According to DFT (LDA), LaMn2Ge2 (No. 139) (biaxial ε∥ = -4.5%, (001) plane) has an atomic volume of 16.5 Å3/atom.
According to DFT-PBEsol, Sr2CdOsO6 (No. 225) has an atomic volume of 13.8 Å3/atom.
At the DFT-PBEsol level, RuMo2 (No. 164) shows an atomic volume of 14.8 Å3/atom.
According to r2SCAN+rVV10, Sc4InBAs6 (No. 156) has an atomic volume of 24.3 Å3/atom.
At the DFT-PBE level, B2 iron monoaluminide (biaxial ε∥ = -1%, (001) plane) shows an atomic volume of 11.9 Å3/atom. When unstrained FeAl (Pm-3m) is measured, the volume is 12.32 Å³/atom (diffraction).
At the PET-OMAD-S (machine-learned potential) level, anti-K2NiF4-type Ca4P2O (biaxial ε∥ = +1.5%, (110) plane) shows an atomic volume of 21.5 Å3/atom.
At the DFT-PBE level, GeHf2N4 (No. 6) shows an atomic volume of 15.0 Å3/atom.
At the DFT-PBEsol level, hafnium monophosphide (HfP) (No. 225) shows an atomic volume of 17.5 Å3/atom.
At the DFT-PBEsol level, ordered Sc0.25In0.25Ga0.5N (No. 6) shows an atomic volume of 13.0 Å3/atom.
According to DFT-PBE, InAl3Sb4 (Pmm2) (-0.75% biaxial strain in the (100) plane) has an atomic volume of 31.3 Å3/atom.
At the DFT-PBE level, PbSnSTe (C2/m) (+0.5% uniaxial strain along [010]) shows an atomic volume of 29.9 Å3/atom.
According to DFT (LDA), CoPdSi2 (No. 4) has an atomic volume of 11.9 Å3/atom.